At the r2SCAN+U level, Ra2CrUO6 [Fm-3m] shows a magnetization M of 0.20 μ_B/atom.
In the lab, Eu3GaO6 (Cmc21) shows a volume of 14.07 Å³/atom (diffraction). At the r²SCAN level, Eu3GaO6 [Cmc21] shows an atomic volume of 14.1 Å³ per atom.